First-principles data

| formula | space group | system | functional | result | expt. |
|---|---|---|---|---|---|
| monoclinic zirconium(IV) oxide | - | - | PBE0 | computed min. direct gap 6.065 eV | smallest direct gap 5.3 eV (monoclinic, electron energy loss spectroscopy) |
| cubic PbHfO3 | Pm-3m | - | DFT-PBEsol | V/N 14.0 Å³ per atom | PbHfO3 (Pbam): volume 14.12 Å³/atom (diffraction) |
| Al$_2$Mg$_3$N$_4$ | C2/c | biaxial ε$_∥$ = -2.25%, (010) plane | HSE06@PBE | computed energy gap 4.20 eV | - |
| InSbSeTe$_2$ | - | 2D sheet | WC | harmonic average of the effective mass of holes over crystal directions 0.336 m_e | - |
| Co (cobalt metal) | Fd$\bar{3}$m | - | DFT-PBEsol | polycrystalline shear wave velocity 3.217 km/s; Debye temperature from elastic wave velocities 482.2 K | Co (P63/mmc): transverse speed of sound 3 km/s; Co (phase not stated): Debye temperature 445 K (limit as T approaches 0 K) |
| rock-salt scandium monoantimonide | - | - | DFT-PBE | average DOS within approximately ±0.2 eV of the Fermi level 0.183 states/eV per atom; mean Fermi velocity ⟨v$_F$⟩ 6.589 10⁵ m/s; VRH shear modulus G 35.78 GPa; E$_{Hill}$ 90.92 GPa; elastic constant C$_{11}$ 151.2 GPa; elastic constant C$_{12}$ 23.49 GPa | - |
| AlNTa | P4/nmm | - | PET-OMAD-S (machine-learned potential) | V/N 13.0 Å³ per atom | - |
| HfSb$_6$Tm$_2$V$_2$ | Pmmn | - | DFT-PBE | V/N 23.2 Å³ per atom | - |